DFT results

DFT (LDA) run on SnO2 (P6_422) finished: mean atomic volume = 22.2 Å^3/atom [measured: SnO2 (P42/mnm): volume 11.92 Å³/atom (diffraction)]
DFT-PBE run on Fe2Ni (I4/mmm), -0.8% biaxial strain in the (001) plane finished: mean atomic volume = 11.3 Å^3/atom
PBE+U run on Mn2PbO4 (Ama2) finished: mean atomic volume = 16.4 Å^3/atom
DFT-PBEsol run on ThSn (Pm-3m) finished: mean atomic volume = 28.0 Å^3/atom
DFT-PBEsol run on VTa2NbO8 (Cmmm) finished: mean atomic volume = 11.4 Å^3/atom
DFT-PBE run on PbSiCS (R3m), P = 2 GPa finished: mean atomic volume = 21.6 Å^3/atom
PET-OMat-S+D3(BJ) (machine-learned potential) run on ordered WSe0.5Te1.5 (P-6m2), P3m1-ordered, unlike-pair fraction 15% finished: mean atomic volume = 23.2 Å^3/atom
PBE+U run on EuPd6Si6 (Ibam) finished: mean atomic volume = 16.0 Å^3/atom